Calculated properties

Compound, Space group, Case, experiment, Functional, Result
V2Ga, I4/mmm, -, -, DFT-PBEsol, in-plane ρλ product 7.400 10⁻¹⁶ Ω m²; ν (Hill average) 0.273; polycrystalline longitudinal sound velocity 6.474 km s⁻¹; isotropic aggregate V_S 3.617 km s⁻¹; Debye temperature from elastic wave velocities 504.0 K
MgMnC2O6, R-3, -, -, DFT-HSE06, largest atomic spin magnetic moment 4.510 Bohr magnetons
beta-PdCu, -, ε_biax = -1% in the (111) plane, "unstrained PdCu (Pm-3m): band gap 0 eV (metallic, no gap)", DFT-HSE06, calculated energy band gap 0.00 eV
pyrite-type MgO2, -, -1.5% [001] uniaxial strain, "MgO2 (Pa-3): optical gap 4.41 eV (nanostructure, UV-Vis absorption)", AM05, calculated direct band gap 4.054 eV
ZrTiGe2Si2, C2/m, -, -, AM05, calculated energy band gap 0.00 eV
Ag2CdSiSe2S2, Pc, -, -, DFT-HSE06, average distance from S to the nearest atom 2.137 angstrom; average distance from Se to the nearest atom 2.283 angstrom
Mg6GeO8, Fm-3m, at 12 GPa, -, PET-OMat-S (machine-learned potential), "lattice thermal conductivity at 300 K, averaged over x, y and z 21.47 W m-1 K-1; Tr(κ_L)/3 at 300 K with zero isotopic mass variance 22.37 W m-1 K-1"
IrRhCdIn, F-43m, -, -, RPA@r2SCAN, ΔH_f -0.21 eV per atom